Simulation summary

Within r2SCAN, CsFePO4 in Pnma is found to have a theoretical direct gap Eg^dir of 0.91 eV.
Within r2SCAN+rVV10, Fe2BrF5 in Imm2 is found to have an enthalpy of formation of -2.23 eV per atom.
Within r2SCAN, alpha-GaGeTe is found to have a net magnetic moment μ of 0.00 μ_B/atom.
Within r2SCAN, LiMgPtSn in F-43m is found to have an enthalpy of formation of -0.71 eV per atom.
Within r2SCAN, EuSO4 in Pnma (remark: the magnetic order is undecided) is found to have a maximum local magnetic moment of 6.79 μ_B, a saturation magnetic polarisation Js of 1.06 T and an energetic preference for ferromagnetism over the lowest-lying alternative ordering of 0.0 meV per magnetic atom.
LiRhAs in Pnma was studied in r2SCAN, where its enthalpy of formation equals -0.71 eV per atom.
Within r2SCAN, MgNi2O3 in I4/mmm is found to have a net magnetic moment μ of 0.00 μ_B/atom.
Within PBE, Nb2C in P-3m1 is found to have a D_calc of 7.73 g/cm3, an energy above the lowest-energy combination of other phases of 16 meV atom⁻¹, an E_coh per atom of 7.78 eV per atom and an electronic DOS g(EF) of 0.40 per eV per atom. Measurements on it find a density of 7.85 g/cm³ (Mo2C type, x-ray). Measurements on Nb2C (hexagonal, P63/mmc) find a cohesive energy of 8.1 eV per atom (atomization energy from thermochemical data at 298 K).
NiSe3I2 in P-1 was studied in r2SCAN+rVV10, where its V/N equals 29.2 Å^3/atom.
Within r2SCAN+U, Tl2NiPdF6 in P4/mmm is found to have a V/N of 14.8 Å^3/atom.
Within PBE, K3TaS4 in I-43m is found to have a V/N of 30.4 Å^3/atom. When K3TaS4 (Pnma) is measured, the volume is 29.71 Å³/atom (293 K, diffraction).
Ba3SrTi2Re2O12 in I-42d was studied in r2SCAN, where its maximum local magnetic moment equals 1.17 μ_B, its saturation magnetic polarisation Js equals 0.00 T and its energetic preference for ferromagnetism over the lowest-lying alternative ordering equals -207.7 meV per magnetic atom.
TaRh2B2 in P31 was studied in PBE, where its D_calc equals 11.01 g/cm3, its energy above the lowest-energy combination of other phases equals 227 meV atom⁻¹, its E_coh per atom equals 6.76 eV per atom and its electronic DOS g(EF) equals 0.45 per eV per atom.
SiOS in Pm was studied in r2SCAN, where its net magnetic moment μ equals 0.00 μ_B/atom.
Sr2Bi2O5 in P21/m was studied in HSE06, where its net magnetic moment μ equals 0.00 μ_B/atom.
Within r2SCAN+rVV10, CsMnFeTe3 in Imm2 is found to have a net magnetic moment μ of 0.00 μ_B/atom.
BaZnAsF in P4/nmm was studied in r2SCAN+rVV10, where its V/N equals 21.0 Å^3/atom.
Within r2SCAN+rVV10, Li2TeI6 in P-31m is found to have a net magnetic moment μ of 0.00 μ_B/atom.
Within HSE06, RbTaSe3 in Cmc21 is found to have a theoretical electronic band gap of 0.07 eV.
Within PBE, Sr2Mg2Pd6Pt3Al6 in R-3m is found to have a net magnetic moment μ of 0.00 μ_B/atom.
Rb2LiLaBi2 in P-4m2 was studied in r2SCAN, where its enthalpy of formation equals -0.79 eV per atom.
Within PBE, L12-ordered CoPt3 is found to have an enthalpy of formation of -0.06 eV per atom.
Within r2SCAN, CuCr2S3Cl in R-3m is found to have a V/N of 17.9 Å^3/atom.
Tl2RaBaO5 in Cc was studied in r2SCAN, where its reaction energy for O2 evolution equals 2.82 eV per molecule and its first-stage gravimetric O2 release capacity equals 1.9 %.
Li8Sb2Se in I4/mmm was studied in HSE06, where its theoretical direct gap Eg^dir equals 2.10 eV.
TiRe2 in I4/mmm was studied in PBE, where its V/N equals 15.1 Å^3/atom.
Within r2SCAN, BaMn2SbAs in I4mm is found to have a V/N of 25.7 Å^3/atom.
Zn2Fe2S5 in P1 was studied in r2SCAN, where its V/N equals 20.6 Å^3/atom.
SmRh2Ga7 in I4/mmm was studied in r2SCAN, where its enthalpy of formation equals -0.55 eV per atom.
Within PBE, TlSr2I5 in I4/mcm is found to have a V/N of 41.0 Å^3/atom.
Within PBE, Ta6V2O11 in P-3m1 is found to have a D_calc of 9.56 g/cm3, an energy above the lowest-energy combination of other phases of 100 meV atom⁻¹ and an E_coh per atom of 7.16 eV per atom.
Cs3NaPb4 in Pmmn was studied in r2SCAN, where its D_calc equals 5.31 g/cm3 and its E_coh per atom equals 2.16 eV per atom.